DFT results

CoPdSi₂ (space group P2₁), (001) slab, 13.8 Å thick film by DFT (LDA) (remark: doubtful: it includes the strain energy of another functional's geometry) -> surface energy per unit area 1.75 J/m²
PdPtS₂ (space group Pmm2), (110) slab, 15.1 Å thick film by DFT-PBE -> ionization potential 5.30 eV
alpha-quartz silica (space group P3₂21) by DFT-PBE -> V/N 13.4 A^3/atom [experimental value: volume = 12.56 Å³/atom (diffraction)]
Al₆TiW (space group P4/mmm), point defect Cᵢ[0], 32-atom supercell, elemental reference states by MACE-MPA-0 (machine-learned potential) -> E_f 1.16 eV
zinc-blende GaP (space group F-43m), (110) surface, 9.6 Å film by DFT-r2SCAN -> ionization potential 5.60 eV [experimental value: ionisation energy = 6.01 eV ((110) face)]
HfSTe (space group P63mc), sheet, 1 layer by PBE+D3(BJ) -> mean nearest-neighbour (NN) spacing 2.668 angstrom, out-of-plane distance between the outermost atoms 3.405 angstrom, lattice constant a 3.673 angstrom
GePb (space group F4̄3m), (110) slab, 13.7 Å thick film by DFT-PBE -> mean nearest-neighbour (NN) spacing 2.785 angstrom, height difference between the highest and lowest nuclei in the film 12.10 angstrom, minimum interatomic distance 2.758 angstrom
CoGeNiSi (space group Pmn2₁), point defect Si_Ge[0], 32-atom supercell, elemental reference states by PW91 (remark: doubtful: it includes the strain energy of another functional's geometry) -> E_f -0.61 eV
orthorhombic PdS2 (space group Pbca), sheet, 2 layers by r2SCAN+rVV10 -> cleavage energy 0.45 J/m²
Ni2P (space group P-62m), (10-10) surface, 5.0 Å film by DFT-r2SCAN -> calculated electronic band gap 0.00 eV [experimental value: bulk Ni2P (P-62m): band gap = 0 eV (metallic, no gap)]
CGe₇ (space group P4̄3m) by DFT (LDA) -> V/N 19.3 A^3/atom
GaN₂Sc (space group P3m1), (112̄0) slab, 5.1 Å thick film by DFT-PBE -> electron affinity (EA) 2.93 eV